Simulation summary

Within r2SCAN+rVV10, In4AsP3 (P-43m) is found to have an energy of formation of -0.35 eV/atom.

Within r2SCAN, hexagonal W$_{3}$B$_{5}$ (P$\bar{6}$2m, hexagonal) (remark: with spin-orbit coupling) is found to have an energy above competing phases of 125 meV/atom.

the τ-MnAl(101) surface was studied in r2SCAN, where its surface energy equals 1.61 J/m2.

monoclinic MnCO3 (No. 13) was studied in Boltzmann equation in the hybrid HSE06 (remark: without scattering by spins), where its ratio of the best direction's lattice thermal conductivity to the worst's at 300 K by the Boltzmann equation in HSE06 equals 1.21, its lattice thermal conductivity in its worst direction at 300 K by the Boltzmann equation in HSE06 equals 3.50 W/(m K) and its mean lattice thermal conductivity in HSE06 at 300 K equals 3.77 W/(m K). Measurements on MnCO3 (R-3c) find a thermal conductivity of 3.85 W/(m K) (polycrystal, 97% dense, 304 K, measured on a machined disk).

YOF (Pbca) was studied in r2SCAN, where its volume equals 13.8 Å³/atom. As measured, YOF (R-3m) has a volume of 13.10 Å³/atom (diffraction).

Lu3Ga5O12 (Ia-3d) was studied in r2SCAN+rVV10, where its volume equals 11.2 Å³/atom.

SrInGaAs2 (P63mc) was studied in r2SCAN, where its net moment equals 0.00 μB/atom.

Within r2SCAN, tetragonal Ag$_{4}$Zn (I4/m, tetragonal) is found to have a shear modulus of 24 GPa and a Young's modulus of 66 GPa.

beta-TeO$_{2}$ was studied in HSE06+D3, where its calculated least direct gap equals 3.93 eV, its calculated band gap with spin-orbit coupling equals 3.83 eV, its density equals 5.86 g/cm³ and its energy above competing phases equals 10 meV/atom. In experiments on TeO2 (Pbca), the optical gap is 3.7 eV (optical absorption) and the density is 5.751 g/cm³ (tellurite, 298 K, X-ray cell volume).

Within r2SCAN, trigonal Sc$_{2}$O$_{2}$S (P$\bar{3}$m1, trigonal) is found to have a calculated band gap of 2.37 eV.

Within r2SCAN+rVV10, the trigonal InGeS$_{3}$(0001) surface (P$\bar{3}$1m, trigonal) is found to have an ionization energy of 6.50 eV.

Within PBEsol, trigonal Hf$_{4}$ZrAl$_{3}$C$_{7}$ (P3m1, trigonal) is found to have a phonon-limited resistivity at 300 K along the best direction, with spin-orbit coupling of 15.97 μΩ cm, a ratio of the highest to the lowest resistivity by direction, with spin-orbit coupling of 19.39, a phonon-limited resistivity at 77 K by Ziman's formula, with spin-orbit coupling of 2.07 μΩ cm, a rise of the phonon-limited resistivity with temperature at 300 K, with spin-orbit coupling of 0.479 % per K, a Drude lifetime of the electrons at 300 K, with spin-orbit coupling of 25.0 fs and a plasma energy in PBEsol, with spin-orbit coupling of 2.89 eV.